First-principles data

| Compound | Symmetry | System | Method | Remark | Result | experiment |
|---|---|---|---|---|---|---|
| PdIr | P-6m2 | - | PBEsol | - | incompressibility 293 GPa | - |
| Ta2Cr2C3 | C2/m | biaxially strained by +3% in the (010) plane | HISS | - | cell volume per atom 11.0 Å^3/atom | - |
| Cd3Se2Te | P3m1 | - | HSE06 | - | E_f -0.68 eV per atom | - |
| MnCdTe2 | Pmm2 | - | PBE0 | not the ground state | calculated Eg 2.21 eV | MnCdTe2 (alloy, F-43m): band gap = 2.2 eV (293 K, optical absorption edge) |